gallium nitride(101̄0) slab, film 11.0 angstroms in thickness by vdW-DF-cx -> computed band gap 1.53 eV [experiment: bulk GaN (2H, P63mc): band gap 3.39 eV (direct)]
Mg₂ZnO₃ [C2/m] by DFT-PBEsol -> computed band gap 2.70 eV
WSiC₂ [P6₃mc] by DFT (r2SCAN) -> computed band gap 0.00 eV
GaAl₂As₃(010) slab [Imm2], film 18.1 angstroms in thickness by HSE06@PBE -> computed band gap 1.56 eV
MgSn₃O₄ [Amm2], two-dimensional (2D) nanosheet, 1L nanosheet by HSE06@PBE -> computed band gap 3.50 eV
villiaumite (sodium fluoride), (001) face, film 4.5 angstroms in thickness by DFT-PBE -> computed band gap 5.66 eV [experiment: bulk NaF (Fm-3m): optical gap 10.6 eV (lowest absorption peak)]
Sn₂Ge₂SSe₃ [Pm], two-dimensional (2D) nanosheet, 1L nanosheet by rev-vdW-DF2 -> computed band gap 0.83 eV
In₃GaTe₂Se₂ [Cm], two-dimensional (2D) nanosheet, 1L nanosheet by PBE+D3(BJ) -> computed band gap 1.28 eV
KLiTa2O6 [Pmm2] by DFT-PBE -> computed band gap 2.07 eV
SnZnSSe [R3m], two-dimensional (2D) nanosheet, N = 3 layers by HSE06@PBE -> computed band gap 1.51 eV
α-SnO [P4/nmm] by r2SCAN+D3(BJ) (remark: doubtful: so small a gap may close between the k-points) -> computed band gap 0.05 eV [experiment: band gap 0.7 eV]
stishovite (silica) [P4₂/mnm], (001) face, film 9.4 angstroms in thickness by DFT-PBE -> computed band gap 2.55 eV [experiment: bulk SiO2 (P42/mnm): optical gap 8.75 eV (single crystal, 290 K, optical absorption threshold)]